Crystal  Symmetry  System  Theory  Remark  Result  experiment
monoclinic GaAlInP2As  C2, monoclinic  -  optB88-vdW  doubtful: it includes the strain energy of another functional's geometry  formation enthalpy -0.41 eV atom⁻¹  -
V2W7  P-3m1  (10-10) surface, 11.4 Å film  DFT-HSE06  doubtful: it includes the strain energy of another functional's geometry  surface formation energy 3.85 J/m^2  -
CuRh2O4  I41/amd  S substituting for O, 1 in 16  HISS  -  total spin moment per cell 4 μ_B; largest atomic spin magnetic moment 0.812 μ_B  -
hexagonal Al3CuAu2Hf3(10-10) surface  P-62m, hexagonal  17.5 Å slab  optPBE-vdW  doubtful: it includes the strain energy of another functional's geometry  surface formation energy 1.85 J/m^2  -
ZrAuZn2  Fm-3m  (110) surface, 6.7 Å film  DFT-HSE06  doubtful: it includes the strain energy of another functional's geometry  surface formation energy 1.28 J/m^2  -
LiAlSi2O6  C2/c  (001) surface, 9.8 Å film  DFT-HSE06  -  VBM depth below vacuum 7.37 eV  -
CoNiCu3  I4mm  -  DFT-r2SCAN  -  formation enthalpy 0.04 eV atom⁻¹  -
Ge2Si  P-3m1  P substituting for Ge (site 1 of 4), 1 in 24  DFT-HSE06  -  computed largest energy gap near the Fermi level 0.786 eV; computed ε(lowest unoccupied) − ε(highest occupied) 0.000 eV  -
orthorhombic TiYNO2  I212121, orthorhombic  neutral native O interstitial, 40-atom cell, μi = μi(pure element)  vdW-DF-cx  doubtful: it includes the strain energy of another functional's geometry  defect formation energy 0.63 eV  -
tetragonal Al5Rh4Ru(101) surface  P4/mmm, tetragonal  8.7 Å slab  r2SCAN+SOC  -  density of states within about 0.2 eV of the Fermi energy 0.446 states/eV per atom  -
trigonal PdCo6  P-3m1, trigonal  Pt-on-Co substitution (site 2 of 6), with 8.33% platinum  DFT-r2SCAN  -  density of states within about 0.4 eV of the Fermi energy 0.848 states/eV per atom; electron spin polarization in an energy window around EF -67.89 %; total spin moment per cell 20.8 μ_B; largest atomic spin magnetic moment 2.096 μ_B  -
orthorhombic SnIn3Al4Cu4Sc4  Immm, orthorhombic  -  DFT-HSE06  -  formation enthalpy -0.34 eV atom⁻¹  -
monoclinic SnMnSe4  C2/m, monoclinic  two-dimensional structure, 2-layer slab  rVV10  -  cleavage energy Ecl 0.45 J/m^2  -
tetragonal Ga4CuCo5(110) surface  P4/mmm, tetragonal  6.0 Å slab  DFT-r2SCAN  doubtful  density of states within about 0.2 eV of the Fermi energy 0.545 states/eV per atom; electron spin polarization in an energy window around EF -25.80 %; largest atomic spin magnetic moment 1.627 μ_B  -
tetragonal Sn4AgSb5  I4/mmm, tetragonal  Zn-on-Sn substitution (site 2 of 2), 1-in-20 replacement  DFT-r2SCAN  doubtful: the cells may differ in a second way, such as a distortion that only some of them made, so their differences needn't come from the stated change  density of states within about 0.4 eV of the Fermi energy 0.459 states/eV per atom  -
tetragonal Zn2Rh2Mg(100) surface  P4/mbm, tetragonal  3.4 Å slab  DFT (LDA)  doubtful: it includes the strain energy of another functional's geometry  surface formation energy 1.60 J/m^2  -
orthorhombic CdCa2Sb2  Cmc21, orthorhombic  -  DFT-HSE06  -  lattice constant a 4.636 Å; cell length b 17.50 Å; unit-cell parameter c 7.408 Å; D_calc 4.820 g/cm3; average nearest-neighbor distance ⟨dNN⟩ 2.983 Å; minimum interatomic distance 2.835 Å  -
orthorhombic Ni5PdPtFe  Amm2, orthorhombic  Au-on-Pt substitution, 1-in-4 replacement  DFT-PBEsol  doubtful: the average over energy may be far from the value at the Fermi level itself, and can even change the other way  electron spin polarization in an energy window around EF -49.62 %  -
tetragonal AlMo2Ti3(101) surface  P4/mmm, tetragonal  12.1 Å slab  DFT-r2SCAN  -  average nearest-neighbor distance ⟨dNN⟩ 2.626 Å; separation of the film's two opposite outermost atomic planes 10.68 Å; minimum interatomic distance 2.488 Å  -
cubic AlPtTcTi  F-43m, cubic  neutral Pt monovacancy, 32-atom cell, μi = μi(pure element)  DFT-PBEsol  -  defect formation energy 4.33 eV  -
orthorhombic GaCsP  Immm, orthorhombic  -  PET-OMAD-S (machine-learned potential)  -  incompressibility 22 GPa  -
SmRu2Ge2  I4/mmm  -  r2SCAN+SOC  -  density of states within about 0.2 eV of the Fermi energy 1.100 states/eV per atom; largest atomic spin magnetic moment 5.224 μ_B; magnitude of the largest atomic orbital magnetic moment 0.668 μ_B  -
rhombohedral AuRb2Cl  R-3m, rhombohedral  S-on-Cl substitution, 1-in-7 replacement  EV93  -  total spin moment per cell 1.006 μ_B  -
rhombohedral IrKF6  R-3m, rhombohedral  -  DFT-PBEsol  -  softest optical mode frequency at q = 0 (negative if unstable) 35.20 1/cm  -
rhombohedral Sn2HfS3Se3  R3, rhombohedral  two-dimensional structure, 3-layer slab  rVV10  doubtful  VBM depth below vacuum 5.85 eV  -
orthorhombic GaAl2PAs2(010) surface  Imm2, orthorhombic  11.9 Å slab  HSE06@PBE  -  computed minimum vertical band gap 2.321 eV  -
monoclinic In2PtCa8  C2/m, monoclinic  -  DFT-r2SCAN  -  formation enthalpy -0.47 eV atom⁻¹  -
monoclinic Bi2La4AsTe  P2/m, monoclinic  -  optB88-vdW  -  density of states within about 0.4 eV of the Fermi energy 0.367 states/eV per atom  -
cubic AlZnIr2(110) surface  Fm-3m, cubic  6.3 Å slab  DFT-r2SCAN  -  average nearest-neighbor distance ⟨dNN⟩ 2.544 Å; separation of the film's two opposite outermost atomic planes 4.700 Å; minimum interatomic distance 2.497 Å  -
Ga5P4Sb  I-4  neutral O interstitial, 30-atom cell  DFT-HSE06  -  computed largest energy gap near the Fermi level 1.981 eV; computed ε(lowest unoccupied) − ε(highest occupied) 1.981 eV  -
tetragonal Sr15Ba  P4/mmm, tetragonal  neutral Sr monovacancy (site 1 of 7), strontium-rich, 32 atoms/cell  DFT-HSE06  doubtful: it includes the strain energy of another functional's geometry  defect formation energy 1.09 eV  -
tetragonal CuCaO2  P4/mmm, tetragonal  -  DFT-r2SCAN  -  incompressibility 138 GPa  bulk modulus 96 GPa